Computed values

K$_{2}$LuScS$_{4}$ (potassium lutetium scandium sulfide) [P2/m, #10] was studied in DD-r2SCANH with spin-orbit coupling, where its calculated band gap equals 3.62 eV.
aluminium tantalate (AlTaO$_{4}$) [P$\bar{4}$2$_{1}$m, #113] was studied in HSE06, where its calculated band gap equals 4.37 eV.
Within HSE06, zinc germanium nitride (ZnGeN$_{2}$) [P$\bar{4}$m2, #115] is found to have a calculated band gap of 2.51 eV. In the lab, ZnGeN2 (Pna21) shows a band gap of 3.4 eV (direct).
Within r²SCAN, NiSiSe [P2$_{1}$3, #198] is found to have a calculated band gap of 0.18 eV.
Within DD-r2SCANH with spin-orbit coupling, Ba$_{2}$SrTaO$_{5}$(OH) [P1, #1] is found to have a calculated band gap of 6.83 eV.
WSi2N4 [R3m] was studied in evGW0, where its calculated band gap equals 2.81 eV.
Within HSE06, LiBe3GaS5 [P1] is found to have a calculated band gap of 4.18 eV.
RaGaReN$_{4}$ (radium gallium rhenium nitride) [I$\bar{4}$, #82] was studied in PBEsol, where its calculated band gap equals 2.00 eV.
Rb3MoO3F3 [R3] was studied in HSE06, where its calculated band gap equals 5.57 eV.
K2TlInTe4 [I-42m] was studied in HSE06, where its calculated band gap equals 1.06 eV.
half-Heusler NbRuSb [F$\bar{4}$3m, #216] was studied in HSE06, where its calculated band gap equals 1.02 eV.
Within r²SCAN, Ba(BH4)Br [R3m] is found to have a calculated band gap of 5.72 eV.
Sr2NbO3N [Immm] was studied in DD-r2SCANH with spin-orbit coupling, where its calculated band gap equals 1.49 eV.
Re$_{3}$Se$_{4}$Cl [P$\bar{1}$, #2] was studied in HSE06, where its calculated band gap equals 1.71 eV. Measurements on Re3Se4Cl (P-1) find a band gap of 1.58 eV (scanning tunnelling spectroscopy).
Within HSE06, lead chloride iodide (PbICl) [P4/nmm, #129] is found to have a calculated band gap of 3.48 eV.
BiGaO$_{3}$ (bismuth gallium oxide) [Cmcm, #63] was studied in HSE06, where its calculated band gap equals 3.21 eV.